With GFN1-xTB (tight binding), we obtain for a 2D sheet of ordered W₀.₅Mo₀.₅S₂ an average in-plane Young's modulus of the sheet of 95.40 N/m.

Calculations on WTiO₄ [Cmmm] (biaxially strained by +2% in the (010) plane) with DFT-PBE yield a mean atomic volume of 11.4 Å3/atom.

With DFT (LDA), we obtain for ordered Ga₀.₅Al₀.₅Bi [P-4m2] a mean atomic volume of 30.7 Å3/atom.

Calculations on ordered Ge₀.₀₆₂₅Si₀.₉₃₇₅ [P3m1] with GFN1-xTB (tight binding) (remark: doubtful: the gap is so narrow that the bands may be inverted) yield a m_e* of 0.32 m_e.

Calculations on ordered Si₀.₅Sn₀.₅ [F-43m] with GFN1-xTB (tight binding) yield a mean atomic volume of 27.5 Å3/atom.

Calculations on LuGaAl₂O₆ [Cm] with DFT-r2SCAN yield a calculated band gap E_g of 3.87 eV.

Calculations on Al5N2P2As [Cm] with MACE-MPA-0 (machine-learned potential) yield a formation energy from the elements of -0.75 eV atom⁻¹.

Calculations on Nb₅C₂N₃ [R-3m] with MACE-MPA-0 (machine-learned potential) yield a lowest Γ-point phonon frequency excluding acoustic modes (imaginary reported as negative) of -52.89 cm⁻¹.

Calculations on HfSSe [P-3m1] (P-3m1 order with 25% unlike pairs) with PBE+D3(BJ) yield a total energy minus that of the P3m1 configuration in which 25% of pairs are unlike of -2.775 meV per atom.

With MACE-MPA-0 (machine-learned potential), we obtain for a sheet of SnSSe (+4.8% biaxial strain in its plane) (remark: without LO-TO splitting) a top zone-centre optical mode of 260 cm⁻¹.

With r²SCAN+rVV10, we obtain for In2CrF4 [I4/mmm] a formation energy from the elements of -2.12 eV atom⁻¹.

Calculations on GaBP₂ [P3m1] with GW (G0W0 from PBEsol) yield a calculated band gap E_g of 0.98 eV.

Calculations on WSnS4 [P-6m2] (-2.4% biaxial strain in the (0001) plane) with PBE+D3(BJ) yield an a-axis length of 3.281 Å, a cell length c of 12.06 Å, a density ρ of 6.361 g/cm^3, an average nearest-neighbor distance of 2.477 Å, a minimum first-shell coordination distance d_min of S of 2.436 Å and a distance from S to its farthest first-shell neighbor of 2.518 Å.

Calculations on ZnPbSSe [P3m1] with DFT (LDA) yield a calculated E_g (direct) of 1.438 eV.

With PET-MAD-S 1.6 (machine-learned potential), we obtain for Cd3SbAs [Cmme] a mean atomic volume of 27.9 Å3/atom.

Calculations on Zn₂NBr [P3m1] with r²SCAN+D4 yield a mean atomic volume of 17.6 Å3/atom.

Calculations on CsRbTeI₆ [F-43m] (uniaxially strained by +3% along [001]) with DFT (LDA) yield a m_e* of 0.20 m_e.

With PET-OMat-S (machine-learned potential), we obtain for HfWN₂ [P3m1] (remark: without LO-TO splitting) a top zone-centre optical mode of 585 cm⁻¹.

Calculations on Ba2HfO4 [I4/mmm] (at 4 GPa) with DFT-PBE yield a mean atomic volume of 16.5 Å3/atom.

With HSE06@PBE, we obtain for GaB₃P₄ [Amm2] (Ima2 atomic arrangement) a calculated band gap E_g of 0.94 eV.

Calculations on In₂GaAlN₄ [Pm] (uniaxially strained by -1% along [010]) with GFN1-xTB (tight binding) yield an energy difference ΔE with respect to the unstrained lattice of 0.480 meV per atom and a σ_uniaxial (tensile > 0) of -1.032 GPa.

Calculations on TaNbO4 [P21/c] (+3.6% biaxial strain in the (100) plane) with DFT-r2SCAN (remark: doubtful) yield an energy difference ΔE with respect to the unstrained lattice of 38.88 meV per atom.

With DFT-PBE, we obtain for Hf₂ZrMoN₄ [P4mm] (keeping the Hf₂TiMoN₄ lattice) a calculated band gap E_g of 0.00 eV.

Calculations on cubic perovskite cesium cadmium fluoride [Pm-3m] (biaxially strained by -0.8% in the (001) plane) with PW91 (remark: doubtful) yield a hole effective mass m_h* harmonically averaged over directions of 1.017 m_e.

With DFT-PBEsol, we obtain for GaAl₂As₃ [I-4m2] (remark: without LO-TO splitting) a top zone-centre optical mode of 383 cm⁻¹.

With DFT-PBE, we obtain for La₂ScLuO₆ [Pm] (keeping the La₂YLuO₆ lattice) a calculated E_g (direct) of 3.965 eV.

With DFT-r2SCAN, we obtain for Cs₃MnBr₅ [I4/mcm] a density ρ of 3.902 g/cm^3, an average nearest-neighbor distance of 3.015 Å, an a-axis length of 9.660 Å, a cell length c of 15.56 Å and a mean distance between the manganese site and the 4 closest atoms of 2.488 Å. When it is measured, the density is 3.95 g/cm³ (Cs3CoCl5 type, X-ray density, X-ray powder diffraction) and a = 9.596, c = 15.57 Å (diffraction).

Calculations on alpha-cobalt (biaxially strained by +0.8% in the (0001) plane) with MEAM (force field) (remark: without LO-TO splitting) yield a top zone-centre optical mode of 269 cm⁻¹.

With PET-OMat-S (machine-learned potential), we obtain for NbMo5N6 [C2/m] (+3% uniaxial strain along [001]) a mean atomic volume of 10.4 Å3/atom.

Calculations on ordered GaAs₀.₂₅Sb₀.₇₅ [Cm] (under 2 GPa) with DFT-PBEsol yield a mean atomic volume of 26.3 Å3/atom.

Calculations on NaZnP [P6₃mc] with DFT-PBEsol yield a density ρ of 3.008 g/cm^3, an average nearest-neighbor distance of 2.490 Å, an a-axis length of 4.004 Å, a cell length c of 9.492 Å and a mean distance between the zinc site and the 3 closest atoms of 2.317 Å.

With DFT-PBEsol, we obtain for Ca2Ti2MnO8 [C2/m] (+1% biaxial strain in the (001) plane) an a-axis length of 11.14 Å, a unit-cell edge length b of 6.087 Å, a cell length c of 4.890 Å, a density ρ of 3.845 g/cm^3, an average nearest-neighbor distance of 1.957 Å and a minimum first-shell coordination distance d_min of Ti of 1.903 Å.